With DFT (PBE), we obtain for V substituting for Cd in MgCdTe2 [R3m] (under +0.75% of biaxial strain in the (0001) plane ({111} on the underlying cubic axes), 14.3% V) a theoretical largest energy gap near the Fermi level of 0.742 eV and a theoretical occupied-unoccupied gap of 0.163 eV.
Calculations on a neutral Se vacancy (V_Se) in Pb5S3Se2 [C2/m] (30 atoms/cell) with r2SCAN meta-GGA yield a theoretical largest energy gap near the Fermi level of 0.415 eV and a theoretical occupied-unoccupied gap of 0.415 eV.
With DFT (PBE), we obtain for a neutral H interstitial in willemite-II Si3N4 [I-43d] (28-atom cell) a theoretical largest energy gap near the Fermi level of 3.962 eV and a theoretical occupied-unoccupied gap of 0.000 eV. Measurements on undoped Si3N4 (amorphous) find a band gap of 5.0 eV (stoichiometric).
With DFT-LDA, we obtain for ringwoodite (dimagnesium silicate) a theoretical largest energy gap near the Fermi level of 4.609 eV and a theoretical occupied-unoccupied gap of 4.609 eV. In the lab, Mg2SiO4 (forsterite, Pnma) shows an optical gap of 7.5 eV (single crystal, onset of absorption, possibly excitonic, band gap may be higher, optical transmission).
With PBEsol0, we obtain for tetragonal SiS2 [I-42d] a theoretical largest energy gap near the Fermi level of 4.841 eV and a theoretical occupied-unoccupied gap of 4.841 eV.
With PBE0, we obtain for a neutral Ge antisite on the Sn site (Ge_Sn) in Ge7Sn [Pmn21] (32 atoms/cell) (remark: doubtful) a theoretical largest energy gap near the Fermi level of 0.348 eV and a theoretical occupied-unoccupied gap of 0.348 eV. In experiments on Ge7Sn (alloy, Fd-3m), the band gap is 0.46 eV (film, 295 K, photoluminescence peak).
With LAK, we obtain for Na2CdSiO4 [C2221] a theoretical largest energy gap near the Fermi level of 2.986 eV and a theoretical occupied-unoccupied gap of 2.986 eV.
Calculations on a neutral Zr antisite on the Hf site (Zr_Hf) in Hf2ZrSe6 [C2/m] (27 atoms/cell) with rev-vdW-DF2 yield a theoretical largest energy gap near the Fermi level of 0.364 eV and a theoretical occupied-unoccupied gap of 0.364 eV.
With HSE06@PBE, we obtain for OsAl2 [I4/mmm] (under -1.6% of biaxial strain in the (001) plane) (remark: doubtful: the step to a band edge, which was taken from another method's bands, may not hold here) a theoretical largest energy gap near the Fermi level of 1.050 eV and a theoretical occupied-unoccupied gap of 1.050 eV.
With r2SCAN meta-GGA, we obtain for a neutral Sn vacancy (V_Sn) (next to 6 S) in Sn4S7Se [R3m] (24 atoms/cell) a theoretical largest energy gap near the Fermi level of 0.698 eV and a theoretical occupied-unoccupied gap of 0.698 eV.
With HSE06 hybrid DFT, we obtain for MnS (manganese monosulfide) [Cmc21] a theoretical largest energy gap near the Fermi level of 3.708 eV, a theoretical occupied-unoccupied gap of 3.708 eV and a largest on-site spin moment of 4.209 μ_B. In the lab, MnS (α, Fm-3m) shows an ordered moment of 5 μB (for Mn, 4.2 K).
Calculations on Hf incorporated on the Ta sublattice (Hf_Ta) in TaNbO5 [P2/m] (1 in every 4 substituted) with BLYP yield a theoretical largest energy gap near the Fermi level of 2.189 eV and a theoretical occupied-unoccupied gap of 0.000 eV.
With HSE06 hybrid DFT, we obtain for Nb2O5 (niobia) [Pbam] a theoretical largest energy gap near the Fermi level of 4.011 eV and a theoretical occupied-unoccupied gap of 4.011 eV. Experiment gives Nb2O5 (phase not stated) a band gap of 3.4 eV (n-type).
With BLYP, we obtain for Ga3AlP4 [P-4m2] a theoretical largest energy gap near the Fermi level of 1.748 eV and a theoretical occupied-unoccupied gap of 1.748 eV.
With DFT (PBE), we obtain for a neutral Te vacancy (V_Te) (site 1 of 4) in SnGe4STe4 [Cm] (30 atoms/cell) (remark: doubtful) a theoretical largest energy gap near the Fermi level of 0.429 eV.
With DFT-LDA, we obtain for BiGaO3 [R3c] a theoretical largest energy gap near the Fermi level of 2.812 eV and a theoretical occupied-unoccupied gap of 2.812 eV.
With PBE0@PBE, we obtain for Hf incorporated on the Zr sublattice (Hf_Zr) (site 1 of 2) in Zr2GeSiO8 [I-4] (1 in every 4 substituted) a theoretical largest energy gap near the Fermi level of 6.848 eV and a theoretical occupied-unoccupied gap of 6.848 eV.
Calculations on Ga substituting for Zn (site 2 of 4) in Mg2Zn4S3Se3 [P3m1] (1 in 12) with DFT (PBEsol) (remark: doubtful: the moment doesn't fit the electron count, so bands are partly filled on this k-mesh) yield a theoretical largest energy gap near the Fermi level of 1.125 eV and a theoretical occupied-unoccupied gap of 0.000 eV.
Calculations on orthorhombic magnesium silicon nitride [Pna21] with DFT (PBEsol) yield a theoretical largest energy gap near the Fermi level of 4.037 eV and a theoretical occupied-unoccupied gap of 4.037 eV. When it is measured, the band gap is 5.6 eV (X-ray emission and absorption).
With PBE0@PBE, we obtain for the neutral Te self-interstitial (Te_i) in W3MoSe7Te [P3m1] (36 atoms/cell) (remark: doubtful: the cells may differ in a second way, such as a distortion that only some of them made, so their differences needn't come from the stated change) a theoretical largest energy gap near the Fermi level of 1.506 eV and a theoretical occupied-unoccupied gap of 1.506 eV.
Calculations on a neutral O vacancy (V_O) in LiCuO [Cmme] (24 atoms/cell) with B3LYP yield a theoretical largest energy gap near the Fermi level of 3.097 eV and a theoretical occupied-unoccupied gap of 3.097 eV.
With DFT (PBE), we obtain for Ga substituting for Cd in Mg2CdZnO4 [P4mm] (1 in 4) a theoretical largest energy gap near the Fermi level of 0.567 eV and a theoretical occupied-unoccupied gap of 0.000 eV.
With SCAN, we obtain for Bi incorporated on the Ge sublattice (Bi_Ge) in GeSiO4 [Cmmm] (1 in every 4 substituted) (remark: doubtful) a theoretical largest energy gap near the Fermi level of 1.162 eV.
With HSE06 hybrid DFT, we obtain for Ge2SiN4 [Cc] a theoretical largest energy gap near the Fermi level of 4.039 eV and a theoretical occupied-unoccupied gap of 4.039 eV.